indium(II) telluride (InTe) (Fm-3m, no. 225) / PBEsol / unit cell dimension a 6.148 angstrom / density ρ 6.930 g/cm³ / mean NN distance 3.074 angstrom / shortest nearest-neighbor distance 3.074 angstrom; vs lab value: a = 6.16 Å (diffraction); InTe (I4/mcm): density 6.29 g/cm³ (298 K)
Hf5SiN8 (F-43m), neutral Si-on-N antisite (next to 4 Hf), 28-atom cell / PBE (remark: doubtful) / net μ_spin per cell 0.100 μ_B / maximum spin magnetic moment on a single atom 0.026 μ_B
TiGe2O6 (C2/c, no. 15) / LDA / calculated bandgap energy 3.2 eV
Zr6TaHfSi8 (Pm, no. 6) / MACE-MPA-0 (machine-learned potential) / compression modulus 156 GPa
AlIn3P4 (I-42m, no. 121) / PBEsol / ΔEf -0.3 eV/atom
ZnCdSSe (R3m, no. 160), (11-20) slab, 10.0 Å slab / r2SCAN / CBM depth below vacuum 4.0 eV
BaAgAs (P63/mmc) / WC / ΔEf -0.9 eV/atom
elemental silicon (Si) (C2/m, no. 12), neutral V_Si (site 2 of 4), pure-element reservoirs, 48-atom supercell / SCC-DFTB (tight binding) (remark: doubtful) / E_form 4.6 eV
GaInPAs (R3m, no. 160), (11-20) slab, 6.2 Å slab / PBE / CBM depth below vacuum 4.6 eV
Cd4S3Se (P3m1, no. 156), neutral V_Se, pure-element reservoirs, 32-atom supercell / PBEsol / E_form 2.6 eV
wurtzite cadmium(II) telluride, (10-10) slab, 8.1 Å slab / HSE06@PBE / calculated minimum direct energy gap 2.017 eV; vs lab value: CdTe (P63mc): band gap 1.47 eV (film, UV-Vis absorption)
RuCoNiSi6 (Imm2), (100) surface, 5.7 Å film / LDA / near-Fermi-level density of states (DOS, window half-width ≈ 0.2 eV) 0.399 states/eV per atom
indium monoiodide (InI), (010) slab, thickness: approx. 12 Å / HSE06@PBE / VBM depth below vacuum 4.8 eV
Mo2TiHfSi4 (Pmm2, no. 25) / PBE / near-Fermi-level density of states (DOS, window half-width ≈ 0.4 eV) 0.582 states/eV per atom
ZrHf2S4Se2 (C2/m, no. 12), neutral Hf_i, pure-element reservoirs, 27-atom supercell / rev-vdW-DF2 (remark: doubtful: it includes the strain energy of another functional's geometry) / E_form -1.4 eV
PdAuPb4 (I422) / PBE (remark: doubtful: the cell and its end members may not have kept one structure) / E_mix (ref. PdPb2 and AuPb2, both I4/mcm) 9.482 meV per atom